We ran PBE+U on GdCu9Sn4 in I4/mcm and found that its volume is 16.7 Å³ per atom.
When NiAg in P-6m2 is calculated with EAM (force field), the volume is 14.5 Å³ per atom.
We ran WC on CaCuO2 in P4/mmm and found that its volume is 11.6 Å³ per atom.
We ran MACE-MPA-0 (machine-learned potential) on HfVO4 in P-4m2 and found that its volume is 10.5 Å³ per atom.
When Ti8Al4CN3 in P-3m1 (+2% (0001) biaxial strain) is calculated with r2SCAN, the volume is 13.7 Å³ per atom.
We ran PBE on Ba2MnSnO6 in P-3m1 (under uniaxial strain of +1% in the [0001] direction) and found that its volume is 16.0 Å³ per atom.
When AlB3N2As2 in Pmm2 (external pressure of 4 GPa) is calculated with LDA, the volume is 12.1 Å³ per atom.
We ran PET-OMAD-S (machine-learned potential) on LiAlTi2O6 in Pmm2 (external pressure of 9 GPa) and found that its volume is 10.1 Å³ per atom.
When HfZr3Se8 in C2/m is calculated with PBE, the volume is 26.3 Å³ per atom.
When CaF2-type NiSi2 is calculated with RPBE, the volume is 13.8 Å³ per atom. Experimentally, it has a volume of 13.17 Å³/atom (diffraction).
We ran PBE on NaCl-type SrO (external pressure of 4 GPa) and found that its volume is 16.8 Å³ per atom. In experiments on SrO (Fm-3m) at ambient pressure, the volume is 17.01 Å³/atom (diffraction).
When BaAg2Pb in R-3m (-3% uniaxial strain along [0001]) is calculated with PBE, the volume is 30.6 Å³ per atom.
When FePd6Ag in P4/mmm is calculated with PET-OMat-S (machine-learned potential), the volume is 15.3 Å³ per atom.
When TiSiC2 in P3m1 is calculated with PET-OMat-S (machine-learned potential), the volume is 11.9 Å³ per atom.
We ran PBE on In4AsSb3 in P-4m2 (external pressure of 1 GPa) and found that its volume is 34.0 Å³ per atom.
When L12 TiPd3 in Pm-3m is calculated with PET-OMat-S (machine-learned potential), the volume is 15.1 Å³ per atom. Experiment gives TiPd3 (Pm-3m) a volume of 13.94 Å³/atom (diffraction).